{"formula": "InGaAlSb₃", "sg": "Imm2, #44", "case": "uniaxial [001] strain of +1%, laterally clamped", "xc": "HSE06@PBE", "calculated direct band gap [eV]": 0.823}
{"formula": "MoFeCo₂P₂", "sg": "P6̄2m, #189", "xc": "LDA", "remark": "doubtful: it includes the strain energy of another functional's geometry", "E_f [eV atom⁻¹]": -0.68}
{"formula": "Pt3NiGeSi3", "sg": "Pm", "xc": "SevenNet-l3i5 (machine-learned potential)", "lowest Γ-point phonon frequency excluding acoustic modes (imaginary reported as negative) [1/cm]": 32.78}
{"formula": "Pt₃IrGeSi₃", "sg": "Pm, #6", "case": "at 16 GPa", "xc": "PBEsol", "mean atomic volume [Å³/atom]": 14.0}
{"formula": "Li₈GeO₆", "sg": "P6₃cm, #185", "case": "+1% [11̄00] uniaxial strain", "xc": "HSE06@PBE", "calculated direct band gap [eV]": 5.394}
{"formula": "K2TaNbO6", "sg": "Amm2", "xc": "PBEsol", "remark": "doubtful", "hole effective mass (harmonic mean over directions) [m0]": 1.501}
{"formula": "alpha-cristobalite SiO2", "sg": "P41212", "xc": "PBE+D3", "E − E(P3221) [meV/atom]": 11.28}
{"formula": "Ga₂CS", "sg": "P3m1, #156", "case": "under biaxial strain of +3% in the (0001) plane, other dimensions fixed", "xc": "r2SCAN", "strain energy [meV/atom]": 24.59, "⟨σ∥⟩ (tension positive) [GPa]": 7.604}
{"formula": "RbS₂VO₇", "sg": "P1, #1", "xc": "r2SCAN", "maximum atom-resolved spin moment [μB]": 1.860}
{"formula": "Pb4P", "sg": "I4/mmm", "xc": "PBE", "ρ [g/cm³]": 9.852, "⟨dNN⟩ [Å]": 3.201, "lattice parameter a [Å]": 3.645, "c-axis length [Å]": 21.82, "⟨d⟩ from the P site to its 8 NNs [Å]": 3.057}
{"formula": "cubic GeS", "sg": "Fm3̄m, #225", "xc": "rVV10", "mean atomic volume [Å³/atom]": 20.9, "lab value": "GeS (Pnma): volume = 20.48 Å³/atom (diffraction)"}
{"formula": "SnSe", "case": "nanosheet, strained +2% along both in-plane axes", "xc": "HSE03", "remark": "doubtful: the k-points may have missed a band edge, or a crossing of bands", "calculated band-gap energy [eV]": 1.26}